GeSi2N4 in Pm, C substituting for N (site 4 of 8), 12.5% C
functional: PW91
total spin magnetic moment of the cell: 1 μB
max. atomic spin moment m<sub>s</sub>: 0.229 μB

Bi<sub>2</sub>Sb<sub>2</sub>S<sub>3</sub>TeSe<sub>2</sub> in Pm
functional: SevenNet-0+D3(BJ) (machine-learned potential)
Voigt–Reuss–Hill shear modulus: 11.85 GPa
E<sub>VRH</sub>: 32.06 GPa
maximum zone-centre vibrational frequency of the computational cell: 253.1 1/cm
mixing energy relative to Bi<sub>2</sub>Sb<sub>2</sub>S<sub>3</sub>Se<sub>3</sub> and Bi<sub>2</sub>Sb<sub>2</sub>S<sub>3</sub>Te<sub>3</sub> in the Cm structure: 10.56 meV per atom

ordered Ge<sub>0.5</sub>Si<sub>2.5</sub>N<sub>4</sub> in R-3m, C<sub>N</sub> center (next to 4 Si), dopant: C, 6.25%
functional: rSCAN
total spin magnetic moment of the cell: 1 μB
max. atomic spin moment m<sub>s</sub>: 0.338 μB

(11-20) delafossite copper indium oxide surface in R-3m, 5.0 Å slab
functional: r2SCAN meta-GGA
valence band maximum below the vacuum level: 4.60 eV

Fe3Co2Ni in P-3m1, Li substituting for Ni, 1 in 6
functional: DFT (PBE)
unit-cell parameter a: 4.019 Å
unit-cell parameter c: 4.933 Å
avg. dopant–NN distance (8 neighbors): 2.463 Å
change in cell volume per atom: -0.086 %

Al10As2Sb5P3 in Pm
functional: DFT (PBEsol)
mean bond length at the Sb site for 4-fold coordination: 2.626 Å
mean bond length at the P site for 4-fold coordination: 2.415 Å

Fe3Ni2 in I4/mmm, (110) surface, 3.5 Å film
functional: r2SCAN meta-GGA
remark: doubtful: it includes the strain energy of another functional's geometry
γ<sub>surf</sub>: 2.46 J/m²

PbZrSn2O8 in Cmm2
functional: DFT (PBEsol)
formation enthalpy: -1.97 eV/atom

CoAuGe2 in Pmn21, (100) surface, 5.5 Å film
functional: DFT (PBE)
nearest-neighbor distance averaged over all atoms: 2.383 Å
height difference between the highest and lowest nuclei in the film: 4.163 Å
closest atom–atom distance: 2.320 Å

(100) protactinium diantimonide surface in P4/nmm, 4.3 Å slab
functional: DFT (PBEsol)
work function Φ: 4.71 eV

Bi<sub>2</sub>AgLiI<sub>8</sub> in C2/m
functional: HSE06@PBE
computed bandgap energy: 1.89 eV

(010) Al<sub>3</sub>PAsSb surface in Cm, 4.1 Å slab
functional: r2SCAN meta-GGA
computed bandgap energy: 2.10 eV

(10-10) omega-phase titanium surface, 16.7 Å slab
functional: RPBE
work function Φ: 3.51 eV
experiment: Ti (P63/mmc): work function = 4.33 eV (clean surface in vacuum)

(0001) hexagonal trisodium antimonide surface in P6<sub>3</sub>/mmc, 9.5 Å slab
functional: r2SCAN meta-GGA
γ<sub>surf</sub>: 0.30 J/m²

PbSi<sub>2</sub>Ge<sub>3</sub> in Cm, Al<sub>Si</sub> center (site 2 of 4), dopant: Al, 12.5%
functional: DFT (PBEsol)
unit-cell parameter a: 21.44 Å
b lattice parameter: 4.065 Å
unit-cell parameter c: 7.140 Å
avg. dopant–NN distance (4 neighbors): 2.472 Å
change in cell volume per atom: 0.447 %

(001) MnP-type vanadium monoarsenide surface, 12.5 Å slab
functional: DFT (PBE)
computed bandgap energy: 0.00 eV
experiment: bulk VAs (Pnma): band gap = 0 eV (metallic, no gap)

Fe2O3 in R-3c
functional: DFT (PBE)
magnetic moment: 0.40 μ_B/atom
experiment: Fe2O3 (maghemite (γ)): saturation moment per atom = 0.5 μB

HfTeS<sub>2</sub> in P2<sub>1</sub>/m, sheet, layer number N = 1
functional: PBE+D3(BJ)
formation enthalpy: -1.11 eV/atom

ordered In<sub>0.5</sub>Al<sub>0.5</sub>N in Pmn2<sub>1</sub>, In<sub>i</sub><sup>×</sup> center, relative to the pure elements, supercell of 32 atoms
functional: r²SCAN+D4
remark: doubtful: it includes the strain energy of another functional's geometry
energy of formation: 7.51 eV

(100) ZnCd<sub>2</sub>S<sub>3</sub> surface in C2, 12.0 Å slab
functional: r2SCAN meta-GGA
nearest-neighbor distance averaged over all atoms: 2.384 Å
height difference between the highest and lowest nuclei in the film: 10.49 Å
closest atom–atom distance: 2.258 Å

BaZnOS in Cmcm, (100) surface, 3.9 Å film
functional: DFT (PBEsol)
valence band maximum below the vacuum level: 4.84 eV

CoCu in C2/m, (100) surface, 4.0 Å film
functional: vdW-DF-cx
electronic density of states near the Fermi level (within about 0.2 eV): 0.906 states/eV per atom
spin polarisation in the vicinity of the Fermi level: -64.13 %
max. atomic spin moment m<sub>s</sub>: 1.668 μB

Sn<sub>2</sub>SiGe<sub>3</sub> in P3m1
functional: PET-MAD-S 1.6 (machine-learned potential)
second-order elastic constant C<sub>44</sub>: 27.65 GPa
Voigt-Reuss-Hill Poisson ratio ν<sub>VRH</sub>: 0.271
theoretical Vickers hardness (H<sub>v</sub>, empirical model): 4.561 GPa
polycrystalline longitudinal sound velocity: 4.361 km/s
polycrystalline shear wave velocity: 2.446 km/s
elastic Debye temperature θ<sub>D</sub>: 271.8 K

ThCu2Si2 in P4/nmm, (100) surface, 8.2 Å film
functional: DFT (PBEsol)
work function Φ: 4.12 eV